Simulation summary

compound  space group  case  method  result  experiment
K3Cu3P2  R-3m  -  PBE  volumetric mass density 3.20 g/cm³; signed distance to the hull of all other phases (positive above) -52 meV atom⁻¹; E_coh 2.86 eV per atom  -
Be12Mo  I4/mmm  -  r2SCAN  heat of formation -0.13 eV per atom  -
PtMo8Ti  Pmma  -  PBE  volumetric mass density 10.63 g/cm³; signed distance to the hull of all other phases (positive above) 63 meV atom⁻¹; E_coh 6.25 eV per atom; electronic DOS g(E_F) 0.93 per eV per atom  -
Cd3Cs2Se4  Ibam  -  PBE  volume per atom 34.3 Å^3/atom  -
cobalt trifluoride  P21/c  -  r²SCAN+U  magnetic moment 0.00 Bohr magnetons per atom  -
Pt2Li7As3  Imm2  -  r2SCAN  volume per atom 13.9 Å^3/atom  -
ThRbSbSe  R3m  -  r²SCAN+rVV10  volume per atom 36.0 Å^3/atom  -
Cu13Ni2Li5  R-3m  -  r2SCAN  heat of formation 0.03 eV per atom  -
Dy4Ra3O9  R-3c  NSP calculation  r2SCAN  volumetric mass density 8.74 g/cm³  -
ZnLi2GeSe4  I-4  start: HSE06  G0W0@HSE06  lowest direct HSE06+G0W0 bandgap 3.71 eV; G0W0 offset of the lowest direct gap above the band gap (HSE06 starting point) 0.04 eV  ZnLi2GeSe4 (Pc): band gap = 2.5 eV (powder, diffuse reflectance)
Fe5K2S6  F222  -  r2SCAN  volume per atom 22.6 Å^3/atom  -
Heusler SnMnCu2  -  -  PBE  volume per atom 15.2 Å^3/atom  volume = 14.72 Å³/atom (diffraction)
Tl4PbO3  P3m1  -  r2SCAN  CBM effective mass 0.23 m_0  -
Sr2AgSi3  Fmmm  -  r2SCAN  volume per atom 23.9 Å^3/atom  -
GaFeGe  P4/nmm  -  r²SCAN+rVV10  heat of formation -0.03 eV per atom  -
FeCsO2  Cc  -  PBE+U  volumetric mass density 4.81 g/cm³  -
matlockite-type BaBrF  P4/nmm  -  r2SCAN  volume per atom 25.5 Å^3/atom  volume = 25.20 Å³/atom (diffraction)
Cr2MnO8  P-1  -  r²SCAN+U  maximum on-site magnetic moment 2.52 Bohr magnetons; spontaneous magnetization 0.00 T; energy advantage of parallel spin alignment over the best alternative arrangement -7 meV per magnetic atom  -
WAl2O6  P-31m  -  r2SCAN  volumetric mass density 6.62 g/cm³; signed distance to the hull of all other phases (positive above) 34 meV atom⁻¹; E_coh 6.41 eV per atom  -
Mn2SeI2  I-4m2  -  r2SCAN  maximum on-site magnetic moment 4.29 Bohr magnetons; spontaneous magnetization 0.00 T; energy advantage of parallel spin alignment over the best alternative arrangement -91 meV per magnetic atom  -
MnNaK2F6  P4/mnc  -  r²SCAN+U  heat of formation -3.02 eV per atom  -
CoZr3  Cmcm  -  r2SCAN  volumetric mass density 6.93 g/cm³; signed distance to the hull of all other phases (positive above) 24 meV atom⁻¹; E_coh 5.58 eV per atom; electronic DOS g(E_F) 0.98 per eV per atom  density = 7.07 g/cm³ (PuBr3 (BRe3) type)
SnGdGe  Cmcm  -  r2SCAN  bulk modulus 68 GPa  -
mercury tungstate  I41/amd  -  r2SCAN  volume per atom 15.1 Å^3/atom  HgWO4 (C2/c): volume = 13.47 Å³/atom (295 K, diffraction)